1. high-temperature clinoenstatite (MgSiO₃), +1.5% biaxial strain in the (001) plane: LAK conduction-band effective mass 0.43 m₀
2. KYTi₂O₆ (#123): WC (remark: doubtful) directional harmonic mean hole mass ⟨1/mh*⟩⁻¹ 1.125 m₀
3. β-quartz SiO₂, +3% biaxial strain in the (0001) plane, other dimensions held: BKS (force field) E(ε) − E(0) 26.90 meV/atom, mean in-plane stress σ∥ (positive = tensile) 9.950 GPa
4. Pd₃Fe (#221), on the lattice of Co3Fe: EAM (force field) Hill shear modulus 95.08 GPa, Hill-averaged Young's modulus 267.3 GPa, single-crystal elastic constant C11 520.8 GPa, single-crystal elastic constant C12 449.4 GPa, single-crystal elastic constant C44 178.8 GPa, Poisson's ratio (Hill) 0.406
5. PtSe₂, sheet: PET-MAD-S 1.6+D3(BJ) (machine-learned potential) lowest optical phonon frequency at Γ (imaginary shown as negative) 162.0 cm⁻¹
6. MnZn (#221): CHGNet 0.3.0 (machine-learned potential) average volume per atom 14 Å³ per atom; vs measured: volume 14.47 Å³/atom (diffraction)
7. Ga3AlO6 (R3), +4.5% biaxial strain in the (0001) plane: GGA-PBE average volume per atom 10 Å³ per atom
8. CsCl-type PdAl, -0.5% biaxial strain in the (110) plane: GGA-PBEsol density of states within about 0.2 eV of the Fermi energy 0.309 states/eV per atom, average vF 10.64 10⁵ m/s, E(ε) − E(0) 0.580 meV/atom, mean in-plane stress σ∥ (positive = tensile) -1.361 GPa
9. ordered W₀.₅Mo₀.₅Te₂, sheet, +0.75% uniaxial strain in its plane, at right angles to a shortest lattice vector: HSE06@PBE ionisation energy 4.9 eV
10. ordered Mg₀.₂₅Zn₀.₇₅O (#123): HSE06 hybrid DFT calculated smallest direct gap 4.309 eV; vs measured: Mg0.25Zn0.75O (alloy, wurtzite, P63mc): band gap 3.8 eV (film, 300 K, optical absorption)
11. TiZr₂NbSi₄ (#47), +2.4% biaxial strain in the (001) plane, other dimensions held: GGA-PBEsol density of states within about 0.2 eV of the Fermi energy 0.541 states/eV per atom, E(ε) − E(0) 14.86 meV/atom, mean in-plane stress σ∥ (positive = tensile) 6.054 GPa
12. CrSe2 (Fd-3m): LDA (VWN) magnetic moment per atom 0.7 μ_B/atom
13. Au₂AgSn (#187): GGA-PBE average volume per atom 22 Å³ per atom
14. rocksalt PbTe: GW (G0W0@PBE) calculated band gap 0.9 eV; vs measured: band gap 0.3 eV (298 K)
15. ordered Cs₂Hf₀.₅Zr₀.₅I₆ (#166): GGA-PBEsol incompressibility 11 GPa
16. WMoO6 (P4cc), -1% biaxial strain in the (100) plane: r2SCAN meta-GGA E(ε) − E(0) 1.435 meV/atom, mean in-plane stress σ∥ (positive = tensile) -1.750 GPa